Simulation summary

compound  space group  case  functional  calculated band gap [eV]  measured
hexagonal niobium disilicide  -  (0001) face, 4.4 Å thick film  DFT (LDA)  0.0  bulk NbSi2 (P6222): band gap 0 eV (a metal, no gap)
FeCoB2  Amm2  -  r²SCAN+rVV10  0.0  -
monoclinic gallium(III) sulfide  -  -  HSE06@PBE  2.6  band gap 3.2 eV
beryllium chloride  P-3m1  freestanding sheet, 4-layer  rSCAN  6.4  -
tantalum tetratelluride  P4/mcc  (110) face, 9.2 Å thick film  DFT (PBEsol)  0.0  bulk TaTe4 (P4/mcc): band gap 0 eV (metallic, no gap)
In4PSb3  Amm2  -  DFT (PBEsol)  0.0  -
ZrCuSi2  P4/nmm  (100) face, 5.5 Å thick film  WC  0.0  -
LiSn2As2  -  film with its surfaces parallel to the (11-20) planes, ~8 Å thick  HSE03  0.0  -